Simulation summary

Compound, Space group, System, Theory, Remark, Result, experimental value
CdMgTe2, P3m1, "(11-20)-oriented surface, 6.9-Å-thick slab", r2SCAN, -, electron affinity 3.25 eV, -
hexagonal InN, -, "(10-10)-oriented surface, 12.3-Å-thick slab", HSEsol, -, ionization potential 5.78 eV, -
B3P2N, -, sheet, CHGNet 0.3.0 (machine-learned potential), doubtful: the cell and its end members may not have kept one structure, energy of mixing from BN and BP as such sheets 224.0 meV/atom, -
Cl6GeZn, -, two-dimensional (2D) nanosheet, HSE06@PBE, -, ionization potential 8.80 eV, -
rutile-type O2Si, -, "substitutional fluorine on the oxygen site, 12.5% F substitution", PBEsol, "doubtful: the moment doesn't fit the electron count, so bands are partly filled on this k-mesh", calculated widest gap near the Fermi level 3.277 eV; calculated gap between filled and empty levels 0.000 eV, "undoped O2Si (P42/mnm): optical gap 8.75 eV (single crystal, 290 K, optical absorption threshold)"
Mg4O5Zn, C2/m, "(100)-oriented surface, 8.6-Å-thick slab", PBEsol, -, ionization potential 4.36 eV, -
Ge3Si, C2/m, "substitutional bismuth on the germanium site (site 3 of 3), 4.17% Bi substitution", PBEsol, -, lattice constant a 13.33 Å; lattice constant b 4.000 Å; lattice constant c 6.954 Å; mean distance from the doped site to its 4 nearest neighbours 2.701 Å; change in volume per atom 2.857 %, -
Li3Mg5, Im-3m, -, PET-MAD-S 1.6 (machine-learned potential), -, formation energy -0.04 eV per atom, -
cubic perovskite AlLaO3, -, -, PBEsol, -, calculated band gap 3.43 eV, AlLaO3 (amorphous): band gap 5.6 eV
Al2LaPb2, P-3m1, -, PBE, -, density of states within about 0.2 eV of the Fermi level 0.476 states/eV per atom; shear modulus (Hill average) 23.65 GPa; Young's modulus (Hill average) 60.29 GPa; elastic constant C11 75.90 GPa; elastic constant C12 31.80 GPa; elastic constant C13 30.93 GPa, -
AlInO3, P63/mmc, -, SevenNet-0 (machine-learned potential), -, formation energy -2.31 eV per atom, -
β-Si3N4, P63/m, "C substituting for N (site 1 of 2), 1 in 24", HSE06+D4, -, calculated widest gap near the Fermi level 2.759 eV; calculated gap between filled and empty levels 2.417 eV; net spin moment of the cell 1 μB; largest spin moment on one atom 0.396 μB, "undoped Si3N4 (c (cubic), Fd-3m): band gap 4.8 eV"